DFT results

MS-B86bl gives Sr3Ga2As4 in #15 a theoretical largest Eg near the Fermi energy of 0.953 eV and a theoretical HOMO-LUMO gap of 0.953 eV.
r2SCAN+D3(BJ) predicts that O substituting for S in Ag2In2SSe3 in C2 (1 in 4) has a theoretical largest Eg near the Fermi energy of 0.487 eV and a theoretical HOMO-LUMO gap of 0.487 eV.
r2SCANh gives a neutral iodine vacancy (VI) (site 1 of 2) in Y7CoI12 in #148 (40-atom cell) (remark: doubtful) a theoretical largest Eg near the Fermi energy of 0.659 eV and a theoretical HOMO-LUMO gap of 0.659 eV.
HISS gives a neutral selenium vacancy (VSe) (site 1 of 3) in a sheet of InGa5Te3Se3 (36-atom cell) a theoretical largest Eg near the Fermi energy of 2.224 eV and a theoretical HOMO-LUMO gap of 2.224 eV.
HSE06+D3(BJ) predicts that a neutral tellurium vacancy (VTe) (site 6 of 6) in BiInSb2Te6 in #1 (30-atom cell) has a theoretical largest Eg near the Fermi energy of 0.405 eV and a theoretical HOMO-LUMO gap of 0.405 eV.
hybrid DFT (HSE06) predicts that a neutral indium antisite on the gallium site (InGa) (site 6 of 6) in ordered In0.25Ga0.75Sb in #160 (48-atom cell) has a theoretical largest Eg near the Fermi energy of 0.393 eV and a theoretical HOMO-LUMO gap of 0.393 eV. When undoped In0.25Ga0.75Sb (alloy, F-43m) is measured, the band gap is 0.5 eV (polycrystal, 300 K, electrical and optical).
hybrid DFT (HSE06) predicts that tellurium on the selenium site (TeSe) in ordered Mg0.75Zn0.25Se in #215 (6.25% Te) has a theoretical largest Eg near the Fermi energy of 3.017 eV and a theoretical HOMO-LUMO gap of 3.017 eV.
hybrid DFT (HSE06) gives cesium on the barium site (Cs_Ba) (7-fold site) in Ba3VO6 in #36 (8.33% Cs) (remark: doubtful) a theoretical largest Eg near the Fermi energy of 1.487 eV.
r2SCAN+rVV10 predicts that RbNa4I5 in C2/m has a theoretical largest Eg near the Fermi energy of 4.219 eV and a theoretical HOMO-LUMO gap of 4.219 eV.
HSE12s gives calcium on the zirconium site (CaZr) in barium zirconate in #140 (12.5% Ca) a theoretical largest Eg near the Fermi energy of 4.439 eV, a theoretical HOMO-LUMO gap of 0.000 eV, a total magnetization of the cell of 2 μB and a largest local spin magnetic moment μ_spin of 0.260 μB. Measurements on undoped BaZrO3 (perovskite, Pm-3m) find a band gap of 5.0 eV (powder, optical spectroscopy).
HSE06+D3(BJ) predicts that arsenic on the selenium site (AsSe) (site 2 of 3) in ordered W0.5Mo0.5Se1.5Te0.5 in #25 (1 in 12) has a theoretical largest Eg near the Fermi energy of 0.799 eV and a theoretical HOMO-LUMO gap of 0.000 eV.
hybrid DFT (HSE06) predicts that a neutral phosphorus antisite on the copper site (PCu) (site 2 of 2) in MgCu2P2O8 in #1 (26-atom cell) (remark: doubtful) has a theoretical largest Eg near the Fermi energy of 2.799 eV.